Calculated properties

Ba<sub>4</sub>AcSbTe<sub>4</sub> in I4/mmm was studied in r2SCAN+rVV10, where its enthalpy of formation equals -2.0 eV per atom.
Within r2SCAN, alpha-CsPbI3 in Pm-3m is found to have an enthalpy of formation of -1.2 eV per atom. When CsPbI3 (Pnma) is measured, the formation enthalpy is -538.9 kJ/mol (solution calorimetry in DMSO).
Within a symmetry test for piezoelectricity, ilmenite-type MgTiO<sub>3</sub> is found to have a highest thin-film figure of merit for energy harvesting (e31,f²/ε) of 0.0 GPa, a hydrostatic piezoelectric strain constant of 0.0 pC/N, a highest piezoelectric charge constant in shear of 0.0 pC/N and a maximum thickness-shear electromechanical coupling coefficient k² of 0.0 %.
Within r2SCAN, cubic antiperovskite Ni<sub>3</sub>ZnN is found to have a bulk resistivity at room temperature of 59 μΩ·cm.
Within r2SCAN+rVV10, Pb<sub>2</sub>GeCl<sub>6</sub> in P2<sub>1</sub>/c is found to have a pressure derivative of the average refractive index (dn/dP) of 54.62 10⁻³ per GPa, a maximum stress-optic coefficient of 37.44 per TPa, a max. AOFM for longitudinal acoustic waves of 154.51 10⁻¹⁵ s³/kg and a highest value of the Brillouin figure n⁷p²/(ρv) of 1232 10⁻⁹ m² s/kg.
Na4Nb3SbO12 in R3c was studied in r2SCAN, where its net spin moment equals 0.0 μB per atom.
Within r2SCAN, wurtzite BAs is found to have a shear elastic modulus of 139 GPa and a modulus of elasticity of 314 GPa. In experiments on BAs (cubic, F-43m), the Young's modulus is 388 GPa (single crystal). In experiments on BAs (zinc blende, F-43m), the shear modulus is 128 GPa (single crystal, from measured elastic constants).
TmAg2AsS4 in P1, #1 was studied in HSE06 (remark: 4f levels left out), where its calculated bandgap energy equals 1.6 eV.
PdSnPo in P2<sub>1</sub>3 was studied in PBEsol, where its atomic volume equals 24 Å³ per atom.
2H-LiNbSe<sub>2</sub> was studied in r2SCAN, averaged at 300 K, where its average hole effective mass equals 0.68 m_e.
Within r2SCAN, Sc2TcCu in Fm-3m is found to have a crystal density of 6.24 g/cm³, an energy above the convex hull of competing phases of 26 meV per atom, a crystal binding energy relative to isolated atoms of 4.79 eV per atom and a DOS at the Fermi level of 0.48 per eV per atom.
KLiS in P4/nmm was studied in r2SCAN, where its crystal density equals 2.01 g/cm³, its energy above the convex hull of competing phases equals -41 meV per atom and its crystal binding energy relative to isolated atoms equals 3.22 eV per atom.
Cr2SeSCl2 in Pmm2 was studied in HSE06, where its calculated minimum direct band gap equals 1.46 eV.
Within DD-r2SCANH with spin-orbit coupling, LuCuS<sub>2</sub> in Pnma is found to have a calculated bandgap energy of 2.8 eV.
Within a calculation of effective masses (r2SCAN on HSE06's structure, without spin-orbit coupling), Mg<sub>3</sub>GaN<sub>3</sub> in R3m is found to have an average hole effective mass of 4.10 m_e, an electron DOS mass of 0.19 m_e, a lightest principal electron mass of 0.18 m_e, an electron effective mass in the heaviest direction of 0.21 m_e, an energy of the next band above the CBM at the same k-point, relative to the CBM of 2.76 eV and a hole density-of-states effective mass of 9.26 m_e.
Heusler ScAu<sub>2</sub>Al was studied in r2SCAN, where its atomic volume equals 18 Å³ per atom.